Simulation summary

| Crystal | Space group | System | Functional | Calculated smallest valence-to-conduction band gap at the same k-point [eV] | measured |
|---|---|---|---|---|---|
| Li3CuCl4 | R3m | - | HSE06 | 3.660 | - |
| GeS2 | P42/nmc | - | HSE06+D3(BJ) | 2.550 | - |
| Ba4Hf3SnO12 | P4/mmm | - | HSE06 | 4.632 | - |
| Ca3BAsO3 | P63/mmc | - | r2SCAN | 2.853 | - |
| cubic Na3SbSe4 | - | - | PBEsol+D3(BJ) | 1.043 | - |
| scheelite-type ScVO4 | I41/a | - | HSE06 | 3.980 | ScVO4 (I41/amd): optical gap 3.49 eV (77 K, lowest band of the luminescence excitation spectrum) |
| CaAlGa3O7 | P1 | uniaxial strain ε = +1% along [010] | PBEsol | 2.962 | - |
| 3R-AgInO2 | - | uniaxial strain ε = -1% along [11-20] | SOGGA | 0.984 | unstrained AgInO2 (3-layer polytype, R-3m): smallest direct gap 3.0 eV (powder, diffuse reflectance) |
| RbNbSe3 | Cmc21 | +1% biaxial strain in the (001) plane | r2SCANh | 0.585 | - |
| Bi3SbSe2Te4 | R3m | uniaxial strain ε = +0.75% along [1-100] | r2SCAN+D3(BJ) | 0.696 | - |
| Be3Zn3S2Se4 | Cm | - | HSE12s | 3.636 | - |
| AlB2N3 | P3m1 | - | evGW0@r2SCAN | 6.245 | - |